Simulation summary

Formula, Symmetry, Case, experiment, Theory, Mean atomic volume [Å³/atom]
KLaTi₂O₆, Amm2, uniaxially strained by +2% along [001], -, MACE-MPA-0+D3(BJ) (machine-learned potential), 12.1
barium orthogermanate, Pnma, -, -, PBEsol, 16.6
BiVC2, P63mc, +2.4% biaxial strain in the (0001) plane, -, LDA, 17.1
Si₂GeSn, Pmm2, -0.8% biaxial strain parallel to (001), -, GFN1-xTB (tight binding), 24.5
hafnium nitride, P6₃/mmc, uniaxially strained by +1.2% along [0001], unstrained HfN (Fm-3m): volume = 11.53 Å³/atom (diffraction), PET-OMAD-S (machine-learned potential), 11.4
antifluorite diiridium phosphide, -, -, volume = 14.19 Å³/atom (diffraction), PBEsol, 14.2
Pt2RuCoSi4, Pm, at 12 GPa, -, MACE-MPA-0 (machine-learned potential), 13.4
HfZr2WF12, R-3m, -, -, LDA, 16.4
GaAl2As3, P3m1, -, -, PET-OMat-S+D3(BJ) (machine-learned potential), 22.8
Fe₄Co₃Pt, Cmmm, uniaxially strained by +2% along [010], -, EAM (force field), 11.5
bridgmanite (magnesium metasilicate), Pnma, -, "volume = 8.14 Å³/atom (298 K, diffraction)", PBEsol, 8.2
SrPBr, I4mm, -, -, PBEsol, 30.2
Co₂NiSi₆, Cmcm, -, -, PBE, 13.0
ZrGe₂Si₃N₈, Pm, -, -, MACE-MPA-0 (machine-learned potential), 12.3
BaCu₂O₂, I4₁/amd, -3% biaxial strain parallel to (100), unstrained BaCu2O2 (I41/amd): volume = 16.48 Å³/atom (diffraction), LDA+U, 15.1
21R-silicon carbide, -, -, SiC (P3m1): volume = 10.35 Å³/atom (diffraction), EDIP (force field), 10.4
Ga₃AlNAs₃, Pm, -, -, PBEsol, 19.3
TaVSe₅, I4mm, under 2 GPa, -, CHGNet 0.3.0 (machine-learned potential), 36.4
cubic perovskite BaRuO3, Pm-3m, -, BaRuO3 (R-3m): volume = 13.78 Å³/atom (diffraction), PBEsol, 12.6
AlB₄N₃P₂, Cm, -, -, PBEsol, 8.7
ReSSe, P3m1, -, -, LDA, 17.4
TiO2, Fd-3m, -, TiO2 (P42/mnm): volume = 10.41 Å³/atom (diffraction), Buckingham (force field), 25.5
Ti₃AlB, Pm3̄m, -, -, PET-OMat-S (machine-learned potential), 15.6
SbScSe₂Te, R3m, -, -, optB88-vdW, 28.2